Task: estimate the DFT-HSE06 result for orthorhombic BiCu3O2(SeO3)2Cl [No. 59].
Answer: calculated band gap 3.18 eV

Task: estimate the G0W0@r2SCAN result for K2Hg3Sn2S8 [Aea2] (on the r2SCAN+rVV10 structure).
Answer: calculated band gap 2.51 eV
As measured, it has a band gap of 2.39 eV (α, orthorhombic).

Task: estimate the DFT-PBEsol result for orthorhombic Ga2Sn2S5 [No. 33].
Answer: calculated band gap 1.43 eV
In experiments on Ga2Sn2S5 (orthorhombic), the band gap is 2.14 eV.

Q: What does RPBE give for monoclinic H3PO4 [No. 14] (remark: it relaxed far from the starting structure)?
A: The calculated band gap is 5.85 eV.

Q: What does HLE17 give for zircon-type EuVO4 (at the r²SCAN equilibrium geometry)?
A: The calculated band gap is 0.00 eV.

Task: estimate the AM05 result for tetragonal ThOTe [No. 129].
Answer: calculated band gap 0.00 eV
Measurements on ThOTe (P4/nmm) find an optical gap of 1.45 eV (at an unstated temperature, by optical absorption, on a single crystal).

Q: What does revPBE give for monoclinic Pb7Bi4Se13 [No. 12]?
A: The calculated band gap is 0.76 eV.
Experimentally, it has a band gap of 0.29 eV (monoclinic).

Task: estimate the DFT-HSE06 result for orthorhombic Li2CdGeS4 [No. 31] (at the r²SCAN equilibrium geometry).
Answer: calculated band gap 3.46 eV
Experiment gives Li2CdGeS4 (Pmn21) a band gap of 3.1 eV (powder, diffuse reflectance).

Q: What does vdW-DF3-opt2 give for aragonite-type SrCO3?
A: The calculated band gap is 4.39 eV.

Task: estimate the B3LYP result for RbCu2VS4 [Ama2] (on the r2SCAN structure).
Answer: calculated band gap 2.51 eV
Experiment gives RbCu2VS4 (Ama2) a band gap of 1.45 eV (optical measurement).

Task: estimate the G0W0@r2SCAN result for RbBa2P5O15 [Pc] (on the r2SCAN structure).
Answer: calculated band gap 8.77 eV

Q: What does vdW-DF3-opt2 give for rock-salt PbSe [Fm-3m]?
A: The calculated band gap is 0.30 eV.
Experimentally, it has a band gap of 0.28 eV (cubic, direct).

Q: What does HSEsol give for α-NaVO3 [C2/c]?
A: The calculated band gap is 5.03 eV.
In experiments on it, the band gap is 3.1 eV (powder, 295 K, diffuse reflectance).

Task: estimate the r2SCAN+D4 result for orthorhombic Ba2BiInSe5 [No. 36].
Answer: calculated band gap 1.45 eV
When it is measured, the band gap is 1.4 eV.

Task: estimate the LAK result for Ba3Ta2Se9 [P21/c] (on the r2SCAN+rVV10 structure).
Answer: calculated band gap 1.70 eV
As measured, Ba3Ta2Se9 (P21/c) has a band gap of 1.6 eV (monoclinic Ba3TM2Se9 type, powder, 298 K, UV-vis diffuse reflectance).

Task: estimate the HSE06+D3 result for bismuthinite (Bi2S3) [No. 62].
Answer: calculated band gap 1.86 eV
When it is measured, the band gap is 1.3 eV (298 K).